Within r²SCAN, the neutral point defect v_{V} in Zr2Ti2VC5 (R-3m) (40-atom cell) is found to have a D(E) averaged from about 0.4 eV below to about 0.4 eV above EF of 0.261 states/eV per atom.

Within rev-vdW-DF2, Pb substituting for Al (next to 1 Au and 3 Ge) in CaAuAl4Ge2 (R-3m) (1 in 16) (remark: doubtful: it includes the strain energy of another functional's geometry) is found to have a substitutional energy of 1.37 eV.

Sb substituting for C in 3R beta-CuCNS (R3m) (1 in 8) was studied in HSE (remark: doubtful), where its calculated maximum bandgap in the neighbourhood of the Fermi energy equals 1.237 eV. Experimentally, undoped CuCNS (beta, hexagonal (rhombohedral), R3m) has a band gap of 3.6 eV (powder, UV-visible absorption).

Within DFT-LDA, Sr5Au2O8 (I4/mmm) is found to have a calculated bandgap of 1.27 eV.

Within GGA-PBEsol, the point defect P_{O} in tetragonal rutile stannic oxide (3.12% P) is found to have a total magnetization of the cell of 1 μ_B and a highest spin magnetic moment among all atomic sites of 0.489 μ_B.

Within DFT-LDA, the (110) face of rock-salt tin monoarsenide (Fm-3m) (8.1 Å film) is found to have a WF of 4.92 eV.

The neutral point defect V_{O} (next to 1 Ta) in Sr2TaO4 (I4/mmm) (35-atom cell) was studied in GGA-PBEsol, where its D(E) averaged from about 0.4 eV below to about 0.4 eV above EF equals 0.275 states/eV per atom.

MgZn2HgSeTe3 (Pm) was studied in GAM, where its V/N equals 32.4 Å^3/atom.

The point defect As_{N} (next to 4 Al) in Ga2Al3N4P (I-4m2) (25% As) was studied in PBEsol+SOC, where its calculated HOMO-LUMO gap equals 0.000 eV.

Within r2SCAN+SOC, the point defect Sc_{Ti} in Hf4TiC5 (I4/m) (1 in 4) (remark: doubtful: it includes the strain energy of another functional's geometry) is found to have a substitutional energy of 0.52 eV.

Within r²SCAN, a (110) thin film of Pt3Pd2 (about 8 Å thick ({100} on the underlying cubic axes), with Au for the outermost Pd) is found to have a WF of 5.56 eV.

Within r²SCAN, Nb substituting for Zr in Y4ZrSi3 (P-31m) (1 in 4) is found to have a substitutional energy of 0.60 eV.